DFT results

According to DFT-PBEsol, monoclinic In4AlP3As2 (Cm, No. 8) has an average volume per atom of 25.2 Å³ per atom.

According to DFT-PBEsol, tetragonal Na2MgSe2 (P-4m2, No. 115) has a direction-averaged optical dielectric constant of 3.944, a polarization-averaged long-wavelength refractive index of 1.986 and an optical birefringence (extraordinary minus ordinary) of -0.117.

According to DFT-PBE, the (110) surface of InGaSe2 (P4/mmm) (5.8 Å film) has an electronic density of states near the Fermi level (within about 0.2 eV) of 0.403 states/eV per atom.

At the PBE+D3 level, tetragonal AlBAs2 (P-4m2, No. 115) shows a Voigt–Reuss–Hill shear modulus of 63.38 GPa, a Young's modulus (Voigt–Reuss–Hill average) of 153.7 GPa, a Voigt-Reuss-Hill Poisson ratio ν_VRH of 0.212, a longitudinal wave speed cL in a polycrystal of 6.381 km/s, an isotropic aggregate VS of 3.857 km/s and a Debye temperature ΘD from the average sound velocity of 481.9 K.

At the DFT-PBE level, the (10-10) facet of rhombohedral BaCP2 (R-3m, No. 166) (9.0 Å film) shows a conduction band minimum below the vacuum level of 3.33 eV.

At the PET-OMat-S (machine-learned potential) level, rhombohedral InAl4Sb5 (R3m, No. 160) shows a min. optical phonon freq. at Γ (imag. as negative) of 29.27 cm⁻¹.

According to DFT-r2SCAN, monoclinic Ta5Nb (P2/m, No. 10) has an electronic density of states near the Fermi level (within about 0.4 eV) of 1.235 states/eV per atom.

According to DFT-PBEsol, the (11-20) facet of hexagonal HfMoN2 (P-6m2, No. 187) (7.4 Å film) has a work function of 3.97 eV.

At the DFT-PBE level, the (001) facet of orthorhombic Mg2Cd (Cmcm, No. 63) (10.1 Å film) shows an electronic density of states near the Fermi level (within about 0.2 eV) of 0.438 states/eV per atom.

At the DFT-PBE level, Li4Mg2AuGa (R3m) shows a min. optical phonon freq. at Γ (imag. as negative) of 61.89 cm⁻¹.

At the r2SCAN+D3(BJ) level, Hf3S2Se2Te2 (C2/m) shows a unit-cell parameter a of 19.50 Å, a b-axis length of 3.770 Å, a lattice constant c of 6.509 Å, a theoretical density of 7.090 g/cm³, a mean nearest-neighbour (NN) spacing of 2.628 Å and a conventional-cell β of 97.51 degrees.

At the SevenNet-l3i5+D3(BJ) (machine-learned potential) level, an isolated sheet of monoclinic WMoS4 (C2/m, No. 12) (1 layer) shows a cleavage energy of 0.53 J m-2.

According to MEAM (force field), cubic Cu3Ni (Pm-3m, No. 221) has an average volume per atom of 11.6 Å³ per atom.

At the PBEsol+D3(BJ) level, an isolated sheet of monoclinic Bi3SbTe6 (Cm, No. 8) (2 layers) (remark: doubtful) shows an ionization potential of 4.83 eV.

According to r2SCAN+SOC, AuSn2 (Fm-3m) (remark: doubtful: it includes the strain energy of another functional's geometry) has a ΔEf of -0.04 eV per atom. Measurements on AuSn2 (Pbca) find a formation enthalpy of -0.1466 eV/atom (298.15 K).

According to HSE06@PBE, the (010) facet of orthorhombic Ta2O5 (Cmmm, No. 65) (13.1 Å film) has a conduction band minimum below the vacuum level of 4.06 eV. When Ta2O5 (phase not stated) is measured, the electron affinity is 3.3 eV.

According to rev-vdW-DF2, the (11-20) surface of TiTaSi2 (R-3m) (7.2 Å film) has a work function of 4.78 eV.

According to DFT-r2SCAN, the (11-20) facet of trigonal InBPAs (P3m1, No. 156) (5.6 Å film) has a conduction band minimum below the vacuum level of 4.93 eV.

According to DFT-PBE, the (010) facet of monoclinic HfZrO4 (P2_1/m, No. 11) (7.1 Å film) has a calculated energy gap of 3.58 eV.

According to DFT-r2SCAN, zinc-blende CuCl has a ΔEf of -0.55 eV per atom. Experimentally, it has a formation enthalpy of -137.2 kJ/mol.

According to DFT-PBE, the (001) facet of B31 NiSi (13.8 Å film) has an electronic density of states near the Fermi level (within about 0.2 eV) of 0.394 states/eV per atom.

At the DFT-PBE level, the (010) surface of HfTiSi4 (Amm2) (7.2 Å film) (remark: doubtful: it includes the strain energy of another functional's geometry) shows a γ_surf of 1.96 J m-2.

At the MACE-MPA-0+D3(BJ) (machine-learned potential) level, monoclinic CsRb3As4O8 (Pm, No. 6) shows a ΔEf of -1.69 eV per atom.

According to PBE+D3, the (110) facet of orthorhombic Na2LiGaAs2 (Cmce, No. 64) (4.6 Å film) has an ionization potential of 3.58 eV.

At the DFT-PBE level, a neutral Nb vacancy in a sheet of NbWS3Se (36-atom cell) shows a z_max − z_min of the atomic positions of 3.360 Å, a mean radial displacement of the defect's first coordination shell (positive outward) of 0.072 Å and a maximum change in position of a host atom of 0.117 Å.

According to SevenNet-0 (machine-learned potential), a neutral silicon vacancy (VSi) (site 1 of 3) in trigonal SnSiC2 (P3m1, No. 156) (36-atom cell, from the pure elements) has a formation energy of 7.19 eV.

At the PBEsol+SOC level, monoclinic Zr2Ti3MoN6 (Cm, No. 8) shows an electronic density of states near the Fermi level (within about 0.4 eV) of 0.413 states/eV per atom.

According to SCAN, the (010) facet of monoclinic Cu2SnS3 (5.7 Å film) has an ionization potential of 5.09 eV. When Cu2SnS3 (Cc) is measured, the ionisation energy is 5.18 eV (powder, photoemission yield spectroscopy).

According to rVV10, rhombohedral BiSbSe2Te (R3m, No. 160) has an average volume per atom of 31.0 Å³ per atom.

According to DFT-r2SCAN, monoclinic KNaH2Se2 (Pm, No. 6) has a calculated energy gap of 3.02 eV.

According to PET-OMat-S (machine-learned potential), tetragonal AlGaAs2 (P4/mmm, No. 123) has an average volume per atom of 19.1 Å³ per atom.

At the DFT-PBEsol level, the (100) facet of orthorhombic InAl2SbAs2 (Imm2, No. 44) (4.2 Å film) shows a γ_surf of 0.54 J m-2.